Task: estimate the r²SCAN result for IrSnTh [P-62m, hexagonal].
Answer: V/N 22.7 Å³/atom

Q: What does r2SCAN+rVV10 give for Bi₂InTe [R-3m, rhombohedral]?
A: The V/N is 31.4 Å³/atom.

Q: What does r²SCAN give for CFHgKO₃ [P-6, hexagonal]?
A: The V/N is 15.3 Å³/atom.

Task: estimate the r²SCAN result for PbV2O6 [P-31m].
Answer: V/N 12.6 Å³/atom

Task: estimate the r²SCAN result for GeHg₂S₄ [P-42m, tetragonal].
Answer: V/N 24.9 Å³/atom

Task: estimate the r²SCAN result for AlCaZn [Imma, orthorhombic].
Answer: V/N 20.2 Å³/atom

Task: estimate the r²SCAN result for CdNTh₃ [Pm-3m, cubic].
Answer: V/N 25.1 Å³/atom

Q: What does r²SCAN give for NaLi4 [R-3m]?
A: The V/N is 24.3 Å³/atom.

Task: estimate the rev-vdW-DF2 result for Br₄Cl₄PbY₂ [C2/m, monoclinic].
Answer: V/N 32.5 Å³/atom

Q: What does r²SCAN give for AuCaP [P6₃/mmc, hexagonal]?
A: The V/N is 20.8 Å³/atom.
In experiments on AuCaP (P63/mmc), the volume is 20.47 Å³/atom (diffraction).

Task: estimate the r²SCAN result for CuAl2SiP3Se [Pmn21].
Answer: V/N 19.8 Å³/atom

Task: estimate the r²SCAN result for Al₅CoY [P4/mmm, tetragonal].
Answer: V/N 17.1 Å³/atom